Al2CoFe (#225) / PBE / bulk modulus: 180 GPa
As3Ga2In (#119) / GFN1-xTB (tight binding) / bulk modulus: 61 GPa
NiAs-type MgTe (#194) / PBE / bulk modulus: 46 GPa
Cd3Hg2S2Te3 (#8) / PET-OMat-S (machine-learned potential) / bulk modulus: 39 GPa
Ga2PAs (Pmn21) / PET-OMat-S (machine-learned potential) / bulk modulus: 66 GPa
CoFe4Pd (#6) / PET-OMat-S (machine-learned potential) / bulk modulus: 170 GPa
Mg2Zn3O5 (Imm2) / SevenNet-0 (machine-learned potential) / bulk modulus: 123 GPa
BN (#187) / rVV10 / bulk modulus: 139 GPa [experiment: BN (zinc blende, F-43m): bulk modulus 400 GPa (Brillouin scattering)]
Ga4S2SeTe (#156) / PET-MAD-S 1.6+D3(BJ) (machine-learned potential) / bulk modulus: 31 GPa
InN3Y2 (#71) / PET-MAD-S 1.6 (machine-learned potential) / bulk modulus: 170 GPa
BInSb2 (#160) / LDA / bulk modulus: 58 GPa
Li3In (Fm-3m) / r²SCAN+D3(BJ) / bulk modulus: 27 GPa
AsGa2Sb (#156) / r²SCAN+D3(BJ)-ATM / bulk modulus: 62 GPa
rock-salt NbC (Fm-3m) / PBE / bulk modulus: 304 GPa [experiment: bulk modulus 281 GPa (powder, synchrotron X-ray diffraction in a diamond anvil cell to 38 GPa)]
Ge2PbSn (#160) / PET-OMAD-S (machine-learned potential) / bulk modulus: 44 GPa
AgAlCu (#160) / PET-OMAD-S (machine-learned potential) / bulk modulus: 114 GPa
GaIn2Sb3 (#119) / MACE-MPA-0 (machine-learned potential) / bulk modulus: 44 GPa
Au2MgS4Si (#31) / PBE / bulk modulus: 12 GPa
Ge3N8Sn3 (#146) / PET-OMAD-S (machine-learned potential) / bulk modulus: 129 GPa
GeSi (#187) / PBE / bulk modulus: 74 GPa
δ-CMo, under 3 GPa pressure / PBEsol / bulk modulus: 371 GPa
AlCuGa (#216) / r2SCAN / bulk modulus: 104 GPa
PbSn (#216) / PBE / bulk modulus: 29 GPa
AgAlSSe (#160) / PET-OMAD-S+D3(BJ) (machine-learned potential) / bulk modulus: 65 GPa
N2RuTa (#194) / PET-OMat-S (machine-learned potential) / bulk modulus: 329 GPa
TaZn2 (#227) / PBE / bulk modulus: 154 GPa
AsBInN (#156) / LDA / bulk modulus: 127 GPa
SSe5Zn6 (#8) / Stillinger-Weber (force field) / bulk modulus: 70 GPa
cubic CsI / PBE / bulk modulus: 10 GPa [experiment: bulk modulus 12.5 GPa (isothermal, piston-cylinder compression)]
Cu3InO2 (#67) / MACE-MPA-0 (machine-learned potential) / bulk modulus: 68 GPa
CTa (#216) / optB86b-vdW / bulk modulus: 231 GPa [experiment: CTa (Fm-3m): bulk modulus 330 GPa]
BiKNb2O6 (#25) / MACE-MPA-0 (machine-learned potential) / bulk modulus: 114 GPa